DFT results

antiperovskite Sr3SbN [Pm-3m] by r2SCAN+rVV10 -> density 4.81 g/cm³, energy above competing phases -105 meV/atom, cohesive energy 3.85 eV/atom
TiTa4Nb4 [I4/mmm] by r2SCAN -> energy of formation 0.02 eV/atom
Tl3TaSe4 [I-43m] by DD-r2SCANH with spin-orbit coupling -> theoretical band gap 2.67 eV
Ga2SiTe [I-42d], gap: own, wavelength: 589, thickness: 500 by r2SCAN with independent particles and r2SCANh's gap -> spread of the onset of absorption between polarisations 0.11 eV, absorption coefficient at 589 nm 2.41 per μm, limiting solar efficiency of a film 500 nm thick 18.3 %, electronic permittivity by independent particles 11.20
Cu2In2Se3S [C2], (101) slab by r2SCAN+rVV10 -> surface energy 0.61 J/m2
Cu2CdSiTe2S2 [C2] by PBEsol, with the gap widened to HSE06's -> electronic permittivity with the gap widened to HSE06's 8.1, static permittivity with the gap widened to HSE06's 11.0
HgBiP [P3m1] by optB86b-vdW -> energy of formation 0.12 eV/atom
Ti2Ga3 [P4/m] by r2SCAN -> volume 15.5 Å³/atom; vs measured: volume = 15.84 Å³/atom (diffraction)
EuCu3O4 [Pm-3n] by r2SCAN+U (remark: without scattering by electrons or spins; metallic, and in good metals electrons carry most of the heat; the lattice part leaves out scattering by electrons, so may be too high) -> lattice thermal conductivity along a at 300 K by the Boltzmann equation in r2SCAN+U 5.33 W/(m K), lattice thermal conductivity along b at 300 K by the Boltzmann equation in r2SCAN+U 5.33 W/(m K), lattice thermal conductivity along c at 300 K by the Boltzmann equation in r2SCAN+U 5.33 W/(m K), lattice thermal conductivity in its best direction at 300 K by the Boltzmann equation in r2SCAN+U 5.33 W/(m K), mean lattice thermal conductivity with one isotope of each element at 300 K by the Boltzmann equation in r2SCAN+U 5.37 W/(m K)
CdAlSbS [Pmn21] by r2SCAN -> energy of formation -0.58 eV/atom
Ti3CuO [Cmcm] by r2SCAN -> phonon-limited resistivity at 300 K along the best direction in r2SCAN, with any correction for spin-orbit coupling 47.16 μΩ cm
KNdZnTe3 [Cmcm] by r2SCAN+rVV10 -> density 5.18 g/cm³, energy above competing phases 25 meV/atom
Ti3Ru [Fm-3m] by r2SCAN -> net moment 0.72 μB/atom
BeAl2O4 [Pnma] by harmonic phonons in HSE06 (as a correction to r2SCAN's) -> mean phonon frequency by HSE06 541.1 cm⁻¹, zero-point energy by HSE06 100.6 meV per atom, lowest phonon among the waves that double the cell (negative if imaginary) by HSE06 106 cm⁻¹, highest phonon by HSE06 1100 cm⁻¹
Ag2HgSI2 [Cmc21] by r2SCAN -> net moment 0.00 μB/atom
Tl2SeS [Fmmm] by HSE06+D3 -> volume 26.0 Å³/atom